With r²SCAN+rVV10, we obtain for KNd(SO4)2 (P-1) a shear elastic modulus of 30 GPa and a Young's modulus (Y) of 77 GPa.
Calculations on Ca3WO6 (R-3, rhombohedral) with r2SCAN meta-GGA yield a shear elastic modulus of 53 GPa and a Young's modulus (Y) of 139 GPa.
With r2SCAN meta-GGA, we obtain for Na2MgSiO4 (Pc, monoclinic) a shear elastic modulus of 38 GPa and a Young's modulus (Y) of 98 GPa.
With r2SCAN meta-GGA, we obtain for BaSrTa2O7 (Immm, orthorhombic) a shear elastic modulus of 76 GPa and a Young's modulus (Y) of 191 GPa.
Calculations on HP-LaPdSn with r2SCAN meta-GGA yield a shear elastic modulus of 41 GPa and a Young's modulus (Y) of 107 GPa.
With r2SCAN meta-GGA, we obtain for YZr (Pbcm, orthorhombic) a shear elastic modulus of 28 GPa and a Young's modulus (Y) of 72 GPa.
With r2SCAN meta-GGA, we obtain for V3Sn (Pm-3n) a shear elastic modulus of 74 GPa and a Young's modulus (Y) of 184 GPa.
With r²SCAN+rVV10, we obtain for CsPt2Te3 (R-3m, rhombohedral) a shear elastic modulus of 15 GPa and a Young's modulus (Y) of 38 GPa.
Experiment gives MoFe2B4 (Immm) a Young's modulus of 404 GPa (nanoindentation). Calculations on MoFe2B4 (Immm, orthorhombic) with r2SCAN meta-GGA yield a shear elastic modulus of 193 GPa and a Young's modulus (Y) of 465 GPa.
With r2SCAN meta-GGA, we obtain for CaTbPt6 (P4/mmm) a shear elastic modulus of 68 GPa and a Young's modulus (Y) of 181 GPa.
Calculations on Ba2Ag3In (Cm) with r2SCAN meta-GGA yield a shear elastic modulus of 12 GPa and a Young's modulus (Y) of 33 GPa.
Calculations on ScNiGe (Pnma) with r2SCAN meta-GGA yield a shear elastic modulus of 69 GPa and a Young's modulus (Y) of 177 GPa.
With r2SCAN meta-GGA, we obtain for Zr2Au (I4/mmm, tetragonal) a shear elastic modulus of 47 GPa and a Young's modulus (Y) of 126 GPa.
With r2SCAN meta-GGA, we obtain for CuGaSeS (Cc, monoclinic) a shear elastic modulus of 36 GPa and a Young's modulus (Y) of 93 GPa.
With r2SCAN meta-GGA, we obtain for Pd16B3 (C2/c) a shear elastic modulus of 44 GPa and a Young's modulus (Y) of 123 GPa.
Calculations on Cu2GeTe2S (Cc, monoclinic) with r²SCAN+rVV10 yield a shear elastic modulus of 26 GPa and a Young's modulus (Y) of 69 GPa.
With r2SCAN meta-GGA, we obtain for TbWFe11 (Imm2, orthorhombic) a shear elastic modulus of 78 GPa and a Young's modulus (Y) of 200 GPa.
With r2SCAN meta-GGA, we obtain for La2Al7 (C2/m) a shear elastic modulus of 54 GPa and a Young's modulus (Y) of 129 GPa.
Calculations on CaNi3Al2 (P6/mmm, hexagonal) with r2SCAN meta-GGA yield a shear elastic modulus of 72 GPa and a Young's modulus (Y) of 178 GPa.
With r2SCAN meta-GGA, we obtain for YCu6In6 (Immm, orthorhombic) a shear elastic modulus of 54 GPa and a Young's modulus (Y) of 136 GPa.
With r2SCAN meta-GGA, we obtain for Mg3ZnO4 (I4/mmm) a shear elastic modulus of 120 GPa and a Young's modulus (Y) of 292.7 GPa.
Calculations on GdMgScO4 (Pnma) with r2SCAN meta-GGA yield a shear elastic modulus of 93 GPa and a Young's modulus (Y) of 234 GPa.
Calculations on OsGe2 (C2/m) with r2SCAN meta-GGA yield a shear elastic modulus of 119 GPa and a Young's modulus (Y) of 293 GPa.
Calculations on Ca2Zn2Si3 (Cmcm, orthorhombic) with r2SCAN meta-GGA yield a shear elastic modulus of 44 GPa and a Young's modulus (Y) of 110 GPa.
Calculations on Ti5Ga3O (P63/mcm, hexagonal) with GGA-PBEsol yield a shear elastic modulus of 95 GPa and a Young's modulus (Y) of 234 GPa.
With r2SCAN meta-GGA, we obtain for Ca5Sn3H (I4/mcm, tetragonal) a shear elastic modulus of 26 GPa and a Young's modulus (Y) of 63 GPa.
Calculations on TiVW2 (Immm, orthorhombic) with r2SCAN meta-GGA yield a shear elastic modulus of 75 GPa and a Young's modulus (Y) of 200 GPa.
With r²SCAN+rVV10, we obtain for La7GeP5 (C2/m, monoclinic) a shear elastic modulus of 35 GPa and a Young's modulus (Y) of 88 GPa.
With r2SCAN meta-GGA, we obtain for Hf2S3 (C2/m) a shear elastic modulus of 55 GPa and a Young's modulus (Y) of 138 GPa.
Calculations on Rb6KO (C2/c) with r2SCAN meta-GGA yield a shear elastic modulus of 1 GPa and a Young's modulus (Y) of 4 GPa.
With r2SCAN meta-GGA, we obtain for Tb2(CN2)NBr (Cmmm) a shear elastic modulus of 35 GPa and a Young's modulus (Y) of 94 GPa.
Calculations on Sc4HfN4 (R-3m, rhombohedral) with r2SCAN meta-GGA yield a shear elastic modulus of 97 GPa and a Young's modulus (Y) of 242 GPa.